optB88-vdW predicts that ordered In$_{0.75}$Ga$_{0.25}$Se$_{0.5}$S$_{0.5}$ (R3m, No. 160) has a cell volume per atom of 27.6 Å3/atom.
r²SCAN predicts that InGa5Sb6 (R3) (+1% biaxial strain in the (0001) plane) has an energy difference ΔE with respect to the unstrained lattice of 2.284 meV atom⁻¹ and a mean in-plane stress σ$_∥$ (positive = tensile) of 1.194 GPa.
As measured, LaAl3 (P63/mmc) has a formation enthalpy of -176 kJ/mol (powder, direct calorimetry). GGA-PBEsol gives Ni3Sn-type LaAl3 (P63/mmc) a heat of formation of -0.44 eV per atom.
PET-OMAD-S (machine-learned potential) gives In$_2$Al$_2$As$_3$Bi (Amm2, No. 38) a Hill-averaged shear modulus G$_H$ of 22.77 GPa, an E$_{Hill}$ of 59.61 GPa, a ν$_{VRH}$ of 0.309, a longitudinal sound velocity v$_l$ (polycrystalline) of 3.900 km/s, a polycrystalline transverse sound velocity of 2.051 km/s and an elastic-constant Debye temperature T$_D$ of 226.2 K.
HSE gives Au2CdSiTe4 (I-4) a calculated energy gap of 0.55 eV.
SCAN predicts that FeCu3Si6N6 (P-31m) has a density of states within about 0.4 eV of the Fermi energy of 0.695 states/eV per atom.
GGA-PBEsol predicts that AlGa$_2$Ge (P4/mmm, No. 123) has a heat of formation of 0.08 eV per atom.
AM05 gives Ta4Ru3Al (P4/mmm) a density of states within about 0.2 eV of the Fermi energy of 0.948 states/eV per atom.
DFT-LDA gives RbCdInBr$_6$ (P312, No. 149) a mean clamped-ion dielectric constant of 3.329, a long-wavelength refractive index n$_∞$ averaged over polarisation directions of 1.825 and a n$_e$ − n$_o$ of -0.182.
HSE gives BaAlCu$_2$ (R3m, No. 160) a calculated energy gap of 0.00 eV.
PET-MAD-S 1.6 (machine-learned potential) gives TaNb$_3$V (Cm, No. 8) a cell volume per atom of 17.3 Å3/atom.
r²SCAN gives WHfSi$_2$ (Imm2, No. 44) a cell volume per atom of 16.1 Å3/atom.
GGA-PBEsol predicts that ordered Ta$_{0.5}$Nb$_{0.5}$Mo$_3$ (P4/mmm, No. 123) has a cell volume per atom of 15.8 Å3/atom.
RPA@r2SCAN gives VCr (Pm-3m) a mixing enthalpy (reference states: V and Cr, both in space group Im$\bar{3}$m) of -61.91 meV atom⁻¹.
HSE gives Ge7Si3 (R3m) a calculated E$_g$^dir of 1.176 eV.
GGA-PBEsol predicts that Cs2KAt3 (P-3m1) has a directionally averaged hole effective mass (harmonic mean) of 1.037 m0, a Hill-averaged shear modulus G$_H$ of 4.31 GPa, an E$_{Hill}$ of 11.25 GPa, a C$_{11}$ of 15.00 GPa and a C$_{12}$ of 5.40 GPa.
Measurements on unstrained TiPt (Pm-3m) find a volume of 16.26 Å³/atom (diffraction). r²SCAN predicts that B19 TiPt (Pmma) (+1% biaxial strain in the (001) plane) has a cell volume per atom of 15.6 Å3/atom.
DFT-LDA predicts that CaGeTe$_2$ (R$\bar{3}$m, No. 166) has a cell volume per atom of 27.9 Å3/atom.
r²SCAN gives Be3SO2 (Cmc21) an effective mass of electrons of 0.75 m0.
DFT-LDA gives ZnTe (P6$_4$22, No. 181) a softest optical mode frequency at q = 0 (negative if unstable) of 35.74 cm⁻¹.
M05-2X gives InAl4P5 (R3m) (+0.5% biaxial strain in the (0001) plane) a calculated energy gap of 3.87 eV.
r2SCAN+D4 predicts that SrCd$_2$O$_3$ (Immm, No. 71) has a cell volume per atom of 14.8 Å3/atom.
HSE gives ordered In$_{0.75}$Ga$_{0.25}$P$_{0.75}$As$_{0.25}$ (Cm, No. 8) ((001) plane strained biaxially by -2.4%) a cell volume per atom of 24.2 Å3/atom.
CAM-B3LYP predicts that SrCdAsI (R$\bar{3}$m, No. 166) ((0001)-plane biaxial strain: +2%, cell clamped out of plane) (remark: doubtful: the k-mesh, or the interpolation on it, may be too coarse) has a calculated E$_g$^dir of 4.120 eV.